Simulation summary

PET-MAD-S 1.6 (machine-learned potential) predicts that tetragonal Pd5Cu4 (space group I4/mmm) ((100) biaxial strain, ε∥ = +2%, ε⊥ = 0) has an energy relative to the unstrained cell of 10.89 meV/atom and a mean in-plane stress, positive in tension of 6.111 GPa.

r²SCAN gives tetragonal Li3NbO4 (trilithium niobate) (space group I4/mmm) a volume of 8.9 Å³/atom. When Li3NbO4 (C2/m) is measured, the volume is 9.39 Å³/atom (20 K, diffraction).

AM05 predicts that tetragonal Mn4Si7 (space group P-4c2) has a calculated band gap of 0.77 eV. As measured, it has a band gap of 0.6 eV (from intrinsic conduction above 500 C, compositions MnSi1.73 to MnSi1.75).

r²SCAN predicts that TaMoCo2 (space group P21/m) has a density of states within about 0.2 eV of the Fermi level of 0.887 states/eV per atom.

r²SCAN predicts that Sn3CdS4 (space group P-43m) has an onset of strong absorption (10 per μm) of 1.718 eV, a reflectance at 589 nm of 30.03 %, a refractive index at 589 nm of 3.084, an extinction coefficient at 589 nm of 0.975, a refractive index at 193 nm of 1.351 and an extinction coefficient at 193 nm of 2.204.

PBEsol gives orthorhombic Hf4InGa (space group Cmmm) a volume of 20.3 Å³/atom.

r²SCAN predicts that In5AlAs2P4 (space group P1) (+1% biaxial strain in the (010) plane) has a mean electron effective mass of 0.08 m_e.

PBEsol gives rhombohedral InGa3N4 (space group R3m) (constrained to the InAl3N4 lattice) a shear modulus (Hill average) of 83.48 GPa, a Young's modulus (Hill average) of 222.0 GPa, an elastic constant C11 of 353.1 GPa, an elastic constant C12 of 151.4 GPa and an elastic constant C13 of 131.2 GPa.

LDA gives Fe6Ga2Al (space group C2/m) a net magnetic moment of 1.50 μB/atom.

r²SCAN predicts that CaTiPb2O6 (space group P4mm) (+0.75% biaxial strain in the (001) plane) has a volume of 14.0 Å³/atom.

TM predicts that monoclinic SrAl2O4 (strontium monoaluminate) (space group P21) has a median energy of the optical transitions of 10.61 eV.

PBEsol gives tetragonal Sc3Fe2Cu (space group P4/mmm) a density of 5.640 g/cm³, a mean distance to the nearest neighbour of 2.660 Å, a lattice constant a of 3.108 Å and a mean distance from the Sc site to its first shell of neighbours of 2.853 Å.

rVV10 predicts that C6H6Br2As2O (space group P-1) (remark: doubtful) has a hole mass (harmonic mean over directions) of 2.765 m_e.

MACE-MPA-0 (machine-learned potential) gives monoclinic Ga2Al3O8 (space group C2/m) (-1.5% uniaxial deformation along [100]) an energy relative to the unstrained cell of 1.154 meV/atom and a uniaxial stress, positive in tension of -2.440 GPa.

HSE06+D3 gives C51H33Cl3O4S4 (space group P1) a volume of 10.9 Å³/atom. Experiment gives it a volume of 11.00 Å³/atom (150 K, diffraction).

GLLB-SC gives Cu4InGaAl2S8 (space group Amm2) a hole mass (harmonic mean over directions) of 0.536 m_e.

r²SCAN gives beta-cobalt tetraborate (FM state) a largest spin moment on one atom of 2.714 μB.

PBEsol gives rhombohedral TiVN2 (space group R-3m) a volume of 8.9 Å³/atom.

HSE06 gives rhombohedral Ca2LaBiO6 (space group R-3) a calculated band gap of 4.02 eV.

r²SCAN predicts that vacancy-ordered double perovskite rubidium hexabromotellurate(IV) has a lattice constant a of 10.86 Å, a density of 4.032 g/cm³ and a mean distance to the nearest neighbour of 2.964 Å. As measured, it has a = 10.713 Å (X-ray diffraction).

r2SCAN+rVV10 predicts that molybdic oxide-II ([100]–[010] shear strain: +4.5%) has a median energy of the optical transitions of 5.892 eV, an energy relative to the unstrained cell of 5.569 meV/atom and a shear stress of 3.213 GPa.

HSE06+D3 gives rhombohedral YbOCl (ytterbium oxide chloride) (space group R-3m) (-1% uniaxial deformation along [11-20]) a mean electron effective mass of 1.19 m_e.

r²SCAN predicts that MnFe3PtPd (space group Pmm2) has a net magnetic moment of 2.28 μB/atom.

BLYP predicts that orthorhombic NiIrPt (space group Imma) (P = 4.5 GPa) has a density of states within about 0.2 eV of the Fermi level of 1.499 states/eV per atom.

PBEsol gives trigonal InGa4AlN6 (space group P3) (-1.5% uniaxial deformation along [0001]) a volume of 11.7 Å³/atom.

HISS predicts that triclinic C6H10Cl4N4Pt (space group P-1) (P = 0.5 GPa) has a calculated band gap of 4.71 eV.

PBEsol predicts that CoIn2 (space group Fddd) has a volume of 17.7 Å³/atom. Experimentally, it has a volume of 18.46 Å³/atom (diffraction).

PBEsol gives cubic Zr3Si (space group Pm-3m) a volume of 19.3 Å³/atom.

r²SCAN gives tetragonal Ti2FeAuCo2Al2 (space group P-4m2) (remark: not the ground state; doubtful: the cell isn't fully relaxed) a formation energy of -0.47 eV/atom.

r²SCAN predicts that tetragonal LaMnAl6 (space group P4/mmm) has a lowest optical phonon at the zone centre (negative if imaginary) of 81.74 cm⁻¹.

HSE06 predicts that monoclinic Lu3ScGe4 (space group Cm) (ε_biax = -1% in the (010) plane) (remark: doubtful: the average over energy may be far from the value at the Fermi level itself, and can even change the other way) has a density of states within about 0.2 eV of the Fermi level of 0.374 states/eV per atom.

GAM predicts that tetragonal Pt3AgCd2 (space group P4/mmm) (constrained to the Pt3AgZn2 lattice) has a density of states within about 0.2 eV of the Fermi level of 0.281 states/eV per atom.